Calculated properties

formula & space group & system & functional & theoretical lowest direct bandgap [eV] & observed \\
\hline
cubic boron phosphide & - & biaxially strained by +1.2% in the (001) plane & WC & 3.215 & BP (F-43m): smallest direct gap = 4.25 eV (film, photo- and electroreflectance) \\
lanthanum yttrium oxide (LaYO$_{3}$) & P$\bar{6}$m2 & - & LDA+SOC & 1.990 & - \\
NaCl-type barium telluride & - & uniaxially strained by +1.5% along [110] & PBE+D3(BJ) & 1.885 & - \\
zinc-blende aluminum phosphide & F$\bar{4}$3m & (001)-plane biaxial strain: +2%, cell clamped out of plane & GW (G₀W₀@PBE) & 3.720 & unstrained AlP (cubic, F-43m): smallest direct gap = 3.6 eV (4.2 K, at Γ point) \\